Calculated properties

1. Ca2MgPt4Ge3 (P-4m2, tetragonal): MACE-MPA-0 (machine-learned potential) bulk modulus 89 GPa
2. FeIr8 (I4/mmm, tetragonal), biaxially strained by +2% in the (001) plane: DFT-r2SCAN strain normal to the (001) plane -1.673 %
3. C10H8Br2F2Sb2Pt (P-1), -1% biaxial strain in the (100) plane: r²SCAN+D3(BJ) energy relative to the unstrained cell 0.235 meV/atom, mean in-plane stress, positive in tension -0.319 GPa
4. BaPb2Te3 (P-3m1, trigonal): DFT-r2SCAN hole mass (harmonic mean over directions) 0.324 m_e, shear modulus (Hill average) 21.60 GPa, Young's modulus (Hill average) 54.47 GPa, elastic constant C11 64.49 GPa, elastic constant C12 18.35 GPa
5. wurtz-stannite MgCu2SiS4, biaxially strained by +0.75% in the (100) plane: MACE-MPA-0+D3(BJ) (machine-learned potential) volume 18.5 Å³ per atom; vs experiment: unstrained MgCu2SiS4 (Pmn21): volume 18.83 Å³/atom (293 K, diffraction)
6. AgAuNiSn (P3m1, trigonal), at p = 10 GPa: r²SCAN-L calculated band gap 0.00 eV
7. LaZnSb (P63/mmc, hexagonal): DFT-PBEsol (remark: without LO-TO splitting) highest zone-center phonon 203 cm⁻¹
8. CoSn (C2/m, monoclinic): DFT-r2SCAN bulk modulus 132 GPa
9. Ru7Pb3 (C2/m, monoclinic): HSE12s density of states within about 0.2 eV of the Fermi level 0.388 states/eV per atom
10. C6H6N4O2 (P-1, triclinic), biaxially strained by +1% in the (100) plane: HISS (remark: doubtful) hole mass (harmonic mean over directions) 4.872 m_e
11. ScBr2I (C2/m, monoclinic), +2.4% biaxial strain in (001), no Poisson relaxation: RS-DDH calculated smallest direct gap 4.645 eV
12. murdochite-type Mg6MnO8: DFT (LDA) calculated band gap 1.99 eV
13. Ag2AsOF5 (Imm2, orthorhombic), biaxially strained by +1% in the (001) plane: DFT-PBEsol onset of strong absorption (10 per μm) 4.986 eV, reflectance at 589 nm 6.913 %, refractive index at 589 nm 1.709, extinction coefficient at 589 nm 0.068, refractive index at 193 nm 1.816, extinction coefficient at 193 nm 0.475
14. Fe3Sn2 (R-3m, rhombohedral), at p = 6 GPa: DFT-PBEsol calculated band gap 0.00 eV
15. C5H4N2O2 (P21/m, monoclinic), at p = 3 GPa: r²SCAN+rVV10 volume 8.3 Å³ per atom; vs experiment: C5H4N2O2 (P21/m) at ambient pressure: volume 10.17 Å³/atom (293 K, diffraction)
16. LiBa2CuAs2 (P-6m2, hexagonal): PET-OMat-S (machine-learned potential) lowest optical phonon at the zone centre (negative if imaginary) 63.97 cm⁻¹
17. antiperovskite Sc3InN (Pm-3m), +0.5% uniaxial strain along [001]: mBEEF density of states within about 0.2 eV of the Fermi level 0.498 states/eV per atom, energy relative to the unstrained cell 0.196 meV/atom, uniaxial stress, positive in tension 0.979 GPa
18. Mg2HgCdTe4 (P3m1, trigonal): MACE-MPA-0 (machine-learned potential) formation energy -0.62 eV per atom
19. W4CoAl3 (Cm, monoclinic), using the Ti4CoAl3 cell parameters: DFT-HSE06 magnetic moment 0.27 μB per atom
20. MgCu2SiTe4 (I-42m, tetragonal): DFT-r2SCAN formation energy -0.35 eV per atom
21. D019 Ni3Sn, +1% uniaxial deformation along [11-20]: DFT-PBEsol density of states within about 0.2 eV of the Fermi level 0.597 states/eV per atom, energy relative to the unstrained cell 0.794 meV/atom, uniaxial stress, positive in tension 2.088 GPa
22. LaLuS3 (Pnma): DFT-r2SCAN electron effective mass 1.15 electron masses
23. BaRuO4 (I41/a, tetragonal): SevenNet-0 (machine-learned potential) (remark: not the ground state) bulk modulus 54 GPa
24. C4H9PO4Te (Pc): r²SCAN+D3(BJ) hole mass (harmonic mean over directions) 1.439 m_e
25. Sb4Ta2O11 (P-1, triclinic), biaxially strained by +3% in the (001) plane: DFT-r2SCAN (remark: doubtful) electron effective mass 0.94 electron masses
26. W4MoGe3 (I4/mcm), on the lattice of Nb4MoGe3: vdW-DF-cx density of states within about 0.4 eV of the Fermi level 0.674 states/eV per atom
27. Pt6GeSi2 (Cmcm): DFT-r2SCAN density of states within about 0.4 eV of the Fermi level 0.257 states/eV per atom, energy relative to the Fmmm order -4.810 meV/atom
28. Cu3CS4 (I-42m), -0.5% uniaxial strain along [001]: HISS calculated band gap 0.00 eV
29. HZn2PS5 (P-1, triclinic): DFT-PBEsol formation energy -0.42 eV per atom
30. Fe4PtPd (F-43m, cubic), +1% uniaxial deformation along [001]: DFT-PBEsol density 11.80 g/cm³, mean distance to the nearest neighbour 2.478 Å, shortest distance from Pt to its first shell of neighbours 2.753 Å, longest distance from Pt to its first shell of neighbours 2.884 Å, mean transverse strain -0.321 %
31. Au3AgSn3 (Cm, monoclinic), biaxially strained by -1% in the (100) plane: DFT-r2SCAN volume 22.0 Å³ per atom
32. Fe3Au8 (C2/m, monoclinic): DFT-HSE06 magnetic moment 0.98 μB per atom